Calculated properties

[r2SCAN meta-GGA] PbHfS₃ (Pnma): shear modulus of elasticity = 39 GPa, Young's modulus E = 102 GPa
[r2SCAN meta-GGA] Cs₂Li₂Hg₃S₅ (Cm): net magnetic moment μ = 0.00 μ_B/atom
[PBEsol+U+V] MgMnWBr₇ (P2/c), element: W: average U value from linear response theory = 2.91 eV, metal–ligand Hubbard ⟨V⟩ (LR) = 0.06 eV, d character of the VBM (PBEsol+U+V) = 59 %
[r2SCAN+rVV10] HgTlAs (Pnma): net magnetic moment μ = 0.00 μ_B/atom
[r2SCAN+rVV10] MgMn₄Te₅ (C222₁): net magnetic moment μ = 0.00 μ_B/atom
[AFQMC on cohesion (against r2SCAN)] CsNa2Sb (Fm-3m): cohesive energy correction ΔE_coh from AFQMC = 0.10 eV/atom
[r2SCAN meta-GGA] Cr₃Zn₂C (P3̄m1): largest local moment = 3.40 μ_B, magnetization = 0.00 T, magnitude of the spin polarisation P at the Fermi energy = 0.0 %, min(E_non-FM) − EFM = -197 meV per magnetic atom
[r2SCAN meta-GGA] scandium orthoaluminate (ScAlO₃) (R3̄): mean atomic volume = 10.0 Å³ per atom [measured: ScAlO3 (Pnma): volume 9.30 Å³/atom (293 K, diffraction)]